Computed values

crystal, symmetry, theory, result, experimental value
CoPt3, Pm-3m, r²SCAN+D4, V/N 14 A^3/atom, volume 14.06 Å³/atom (diffraction)
Sr2YTaO6, P2_1/c, r²SCAN+rVV10, static dielectric constant ε_0 25, "Sr(Y0.5Ta0.5)O3 (alloy, perovskite): static permittivity 28 (ceramic, microwave frequency)"
Sr2Nb2O7, Cmc2_1, HSEsol, E_form -3.1 eV atom⁻¹, -
cubic perovskite CsCaCl3, Pm-3m, BEEF-vdW, V/N 34 A^3/atom, -